First-principles data

compound	symmetry	theory	result	experiment
C18H9BO3	C2/c	r²SCAN+rVV10 shifted to the HSE06 gap	refractive index n (λ → ∞) 1.97; ε_∞ 3.90; refractive index at 589 nm 2.07; birefringence in the long-wavelength limit 0.624; birefringence at 589 nm 0.732; constringence 12	-
VP4O12	C2/m	r²SCAN+U shifted to the HSE06 gap	refractive index n (λ → ∞) 1.62; ε_∞ 2.61; refractive index at 589 nm 1.66; birefringence in the long-wavelength limit 0.186; birefringence at 589 nm 0.247; constringence 15	-
CaSiN2	I-42d	r²SCAN shifted to the HSE06 gap	refractive index n (λ → ∞) 2.09; ε_∞ 4.35; refractive index at 589 nm 2.13; birefringence in the long-wavelength limit 0.026; birefringence at 589 nm 0.024; constringence 34	-
Ba4Nb2WO12	R3m	r²SCAN shifted to the HSE06 gap	refractive index n (λ → ∞) 2.14; ε_∞ 4.56; refractive index at 589 nm 2.19; birefringence in the long-wavelength limit 0.099; birefringence at 589 nm 0.108; constringence 27	-
Rb2F3	Cmc2_1	r²SCAN shifted to the HSE06 gap	refractive index n (λ → ∞) 1.66; ε_∞ 2.74; refractive index at 589 nm 1.97; birefringence in the long-wavelength limit 0.595; birefringence at 589 nm 1.291; direct-transition absorption onset at α = 1 × 10⁴ cm⁻¹ 2.44 eV	-
RhBa2Rb3O6	C2/m	r²SCAN shifted to the HSE06 gap	refractive index n (λ → ∞) 2.28; ε_∞ 5.19; refractive index at 589 nm 1.86; birefringence in the long-wavelength limit 0.196; birefringence at 589 nm 0.640; direct-transition absorption onset at α = 1 × 10⁴ cm⁻¹ 1.62 eV	-
AlPrH6	R-3m	r²SCAN shifted to the HSE06 gap	refractive index n (λ → ∞) 2.33; ε_∞ 5.44; refractive index at 589 nm 2.46; birefringence in the long-wavelength limit 0.032; birefringence at 589 nm 0.029; constringence 14	-
C10H10N4O3	C2	r²SCAN+rVV10 shifted to the HSE06 gap	refractive index n (λ → ∞) 1.84; ε_∞ 3.37; refractive index at 589 nm 1.91; birefringence in the long-wavelength limit 0.313; birefringence at 589 nm 0.367; constringence 13	-
Li3Ni4SbO8	C2/m	r²SCAN+U shifted to the HSE06 gap	refractive index n (λ → ∞) 1.98; ε_∞ 3.91; refractive index at 589 nm 2.02; birefringence in the long-wavelength limit 0.044; birefringence at 589 nm 0.049; constringence 31	-
CoRaF6	C2/m	r²SCAN+U shifted to the HSE06 gap	refractive index n (λ → ∞) 1.70; ε_∞ 2.89; refractive index at 589 nm 1.74; birefringence in the long-wavelength limit 0.024; birefringence at 589 nm 0.027; constringence 25	-
CsIn2NpCl6	R3	r²SCAN+rVV10 shifted to the HSE06 gap	refractive index n (λ → ∞) 1.81; ε_∞ 3.29; refractive index at 589 nm 1.86; birefringence in the long-wavelength limit 0.006; birefringence at 589 nm 0.009; constringence 27	-
orthorhombic YF3	Pnma	r²SCAN shifted to the HSE06 gap	refractive index n (λ → ∞) 1.56; ε_∞ 2.45; refractive index at 589 nm 1.57; birefringence in the long-wavelength limit 0.036; birefringence at 589 nm 0.036; constringence 100	refractive index 1.46 (at 2500 nm), electronic permittivity 2.289 (along a, 295 K, polarized infrared reflectance)
BiMg2VO6	Cmcm	r²SCAN shifted to the HSE06 gap + spin-orbit coupling	refractive index n (λ → ∞) 2.01; ε_∞ 4.03; refractive index at 589 nm 2.07; birefringence in the long-wavelength limit 0.071; birefringence at 589 nm 0.084; constringence 25	-
TcKH2F8	P-1	r²SCAN+rVV10 shifted to the HSE06 gap	refractive index n (λ → ∞) 1.55; ε_∞ 2.42; refractive index at 589 nm 1.64; birefringence in the long-wavelength limit 0.121; birefringence at 589 nm 0.238; direct-transition absorption onset at α = 1 × 10⁴ cm⁻¹ 2.40 eV	-
C6H14ClGdN10O7	P-1	r²SCAN+rVV10 shifted to the HSE06 gap	refractive index n (λ → ∞) 1.66; ε_∞ 2.75; refractive index at 589 nm 1.68; birefringence in the long-wavelength limit 0.155; birefringence at 589 nm 0.163; constringence 47	-
garnet-type Ga2Ca3Ge3O12	-	r²SCAN shifted to the HSE06 gap	refractive index n (λ → ∞) 1.82; ε_∞ 3.30; refractive index at 589 nm 1.84; constringence 51; direct-transition absorption onset at α = 1 × 10⁴ cm⁻¹ 5.26 eV; theoretical offset of the absorption onset above the band gap 0.14 eV	refractive index 1.846 (at 589 nm)